Formula; Space group; Method; Result; expt.
Pb2ThS4; I-42d; r2SCAN, of the electrons alone, at long wavelengths; "birefringence 0.082; refractive index 3.246"; -
SnO; Pca21; optB86b-vdW; volume 19 Å³/atom; SnO (P4/nmm): volume 17.46 Å³/atom (diffraction)